Simulation summary

## tetragonal ordered Rb$_{0.5}$Li$_{0.5}$Au (P4/mmm, no. 123), at 8 GPa
BLYP results
mean density of states in a window of roughly ±0.2 eV centred on E$_F$: 0.195 states/eV per atom

## orthorhombic Ca$_3$GeS (Imma, no. 74), -4.5% uniaxial strain along [010]
r²SCAN results
longest Ca–X distance (X = first-shell neighbor): 2.904 Å
average transverse strain: 0.949 %

## R8 Si (R-3), +0.5% biaxial strain in the (0001) plane
GGA-PBEsol results
remark: without LO-TO splitting
top zone-centre optical mode: 478 cm-1
expt.: unstrained Si (Fd-3m): highest zone-centre phonon 523 cm⁻¹ (298 K, Raman scattering)

## YNbO4 (P-4m2), at 6 GPa
PET-MAD-S 1.6 (machine-learned potential) results
volume: 11.0 Å^3/atom
expt.: YNbO4 (C2/c) at ambient pressure: volume 12.22 Å³/atom (diffraction)